Calculated properties

SrS4 (space group C2/c, monoclinic) by DFT (PBEsol) => average DOS within approximately ±0.2 eV of the Fermi level 0.500 states/eV per atom
NiMoCl6 (space group R-3, rhombohedral) by SOGGA => volume per atom 19.7 Å³/atom
Mg4Zn3CdSe8 (space group C2, monoclinic), +4.5% uniaxial strain along [001] by DFT (r2SCAN) => volume per atom 25.5 Å³/atom
La3TiO4Cl5 (space group Pnma, orthorhombic), -3% biaxial strain in the (100) plane by DFT (PBEsol) => m_e* 2.13 mₑ
Br (space group Pbcm, orthorhombic) by DFT (LDA) => m_e* 0.63 mₑ
Rb2MnBr4 (space group I4/mmm, tetragonal) by DFT (r2SCAN) (remark: not the ground state) => incompressibility 19 GPa
AgHoO2 (space group R-3m, rhombohedral) by DFT (PBEsol) (remark: not the ground state) => ρ_calc 9.254 g/cm^3, mean nearest-neighbour distance 2.334 Å, lattice parameter a 3.444 Å, lattice constant c 15.97 Å, avg. NN distance at the Ag site (6 neighbors) 2.536 Å
CaAg2Ga3 (space group P6/mmm, hexagonal) by PET-OMAD-S (machine-learned potential) => ΔE_f -0.29 eV per atom
B2 CuTi (space group Pm-3m, cubic) by DFT (PBEsol) (remark: without LO-TO splitting) => highest-frequency Γ mode without LO–TO splitting 207 cm-1
cubic Y2O3 (space group Ia-3, cubic) by HSE06@PBE => computed energy band gap 5.70 eV [expt.: band gap 5.6 eV (approximate value)]
ZnV2O6 (space group Amm2) by MACE-MPA-0+D3(BJ) (machine-learned potential) (remark: without LO-TO splitting) => highest-frequency Γ mode without LO–TO splitting 1021 cm-1 [expt.: ZnV2O6 (C2/m): highest zone-centre phonon 914 cm⁻¹ (powder, Raman)]
PtTeO (space group P4/mmm, tetragonal) by DFT (r2SCAN) => Debye temperature from elastic constants 267.1 K
Ce2O2Cl5 (space group Cmmm), -2.25% biaxial strain in the (010) plane, other dimensions held by DFT (r2SCAN) => average DOS within approximately ±0.2 eV of the Fermi level 0.642 states/eV per atom, strain-induced change in total energy 12.60 meV atom⁻¹, half-trace of the in-plane stress tensor (compression negative) -3.699 GPa
HfV3Co4Si4 (space group Pm, monoclinic) by PET-OMat-S (machine-learned potential) => volume per atom 12.7 Å³/atom
Ta2NbSiC4 (space group P3m1) by MS-B86bl (remark: doubtful: it includes the strain energy of another functional's geometry) => ΔE_f 0.08 eV per atom
KFeSe2 (space group C2/c, monoclinic), -1.5% biaxial strain in the (001) plane by AM05 => maximum atom-resolved spin moment 2.954 Bohr magnetons [expt.: unstrained KFeSe2 (C2/c): ordered moment 3 μB (for Fe, moment perpendicular to chain)]
LaOBr (space group P4/nmm, tetragonal) by M05 => computed minimum direct band gap 6.455 eV [expt.: band gap 5.35 eV (powder, diffuse reflectance)]
Sr3PtAl2InSb2 (space group Amm2, orthorhombic) by rMS-RPBEl (remark: doubtful: it includes the strain energy of another functional's geometry) => ΔE_f -0.70 eV per atom
CoPdNi (space group Imm2, orthorhombic) by DFT (r2SCAN) => volume per atom 12.3 Å³/atom
GdYO4 (space group Cm, monoclinic) by DFT (PBEsol) => total magnetic moment per atom 1.17 μ_B/atom
WCoNi2 (space group I4/mmm) by DFT (r2SCAN) (remark: doubtful: the average over energy may be far from the value at the Fermi level itself, and can even change the other way) => average DOS within approximately ±0.2 eV of the Fermi level 0.778 states/eV per atom
orthorhombic LaLuO3 by sX-LDA => computed energy band gap 6.32 eV [expt.: optical gap 5.6 eV (at an unstated temperature, on a single crystal)]
NbCoNiAl (space group P42/mmc) by MS-B86bl (remark: doubtful: it includes the strain energy of another functional's geometry) => ΔE vs. F-43m order -26.17 meV atom⁻¹
AgZnCdTlS4 (space group Ama2, orthorhombic) by DFT (r2SCAN) => harmonic average of the effective mass of holes over crystal directions 0.264 mₑ, ΔE vs. I-4 order 12.99 meV atom⁻¹
L-LiTa3O8 by DFT (r2SCAN) => ΔE_f -3.04 eV per atom
NaCaScF6 (space group P3, trigonal), on the lattice of NaCaYF6 by DFT (PBEsol) => computed minimum direct band gap 6.160 eV
Co4Ga3Al (space group R-3m, rhombohedral) by HSEsol => computed energy band gap 0.00 eV
BeHgGe2As4 (space group P1, triclinic) by DFT (r2SCAN) => volume per atom 22.5 Å³/atom
Rb2HCl (space group P4/mmm, tetragonal) by DFT (LDA) => lowest ω_opt(Γ) (< 0 if imaginary) 31.16 cm-1
Fe2Rh3Pt2Ni (space group Pmm2, orthorhombic) by DFT (LDA) => spin polarization P close to the Fermi level 1.77 %, maximum atom-resolved spin moment 2.626 Bohr magnetons
Al2PAs (space group Pmn21, orthorhombic), +2.4% uniaxial strain along [010], other dimensions held by vdW-DF-cx => harmonic average of the effective mass of holes over crystal directions 0.378 mₑ
Sc2Sb2Se3Te3 (space group Imm2, orthorhombic) by PET-OMat-S (machine-learned potential) => ΔE_f -0.59 eV per atom